r²SCAN run on zinc-blende aluminium arsenide in F4̄3m, #216 finished: mean atomic volume = 22.9 Å^3/atom; vs measured: volume = 22.67 Å³/atom (diffraction)
HSE run on Cs₂NbF₆ in P3̄m1, #164 finished: theoretical electronic band gap = 2.39 eV
r²SCAN run on Na₃AlF₆ (sodium aluminum hexafluoride) in P2₁/c, #14 finished: ΔE_f = -3.40 eV atom⁻¹; vs measured: formation enthalpy = -3297 kJ/mol (cryolite, monoclinic, 298 K)
Boltzmann equation in r²SCAN run on alpha-aluminum(III) oxide in R3̄c, #167 finished: coherence fraction κ_C/(κ_P + κ_C) at room temperature from r2SCAN BTE calculations = 2.00 %, max/min LTC anisotropy at room temperature (DFT-r2SCAN + BTE) = 1.10, lattice contribution to the thermal conductivity along the least conducting axis at room temperature, calculated by solving the BTE with the r²SCAN functional = 34.67 W/m-K, mean relative phonon linewidth at room temperature (BTE, r2SCAN) = 0.70 %, isotropic average of the lattice thermal conductivity at room temperature at the r2SCAN level = 35.85 W/m-K; vs measured: thermal conductivity = 30 W/(m K) (α, 298 K)